Simulation summary

Calculations on BaW2O6 (No. 12) with QSGW yield a calculated band gap of 3.64 eV.

With hybrid DFT (HSE06), we obtain for Cd2TiO4 (No. 95) a calculated band gap of 3.40 eV.

With hybrid DFT (HSE06), we obtain for Na2MgSiO4 (No. 7) a calculated band gap of 5.64 eV.

With hybrid DFT (HSE06), we obtain for LiCaMgSiN3 (No. 12) a calculated band gap of 4.19 eV. In the lab, LiCaMgSiN3 (C2/m) shows a band gap of 4.6 eV (powder, doped, UV/vis reflectance edge).

With DFT (r2SCAN), we obtain for ZrNF (No. 14) a calculated band gap of 2.57 eV.

With GW (G0W0 from HSE06), we obtain for BaPtF6 (R-3) a calculated band gap of 7.42 eV.

Calculations on AgMgGaSe3 (No. 8) with hybrid DFT (HSE06) yield a calculated band gap of 1.26 eV.

Calculations on K3SbS4 (I-43m) with hybrid DFT (HSE06) yield a calculated band gap of 3.36 eV.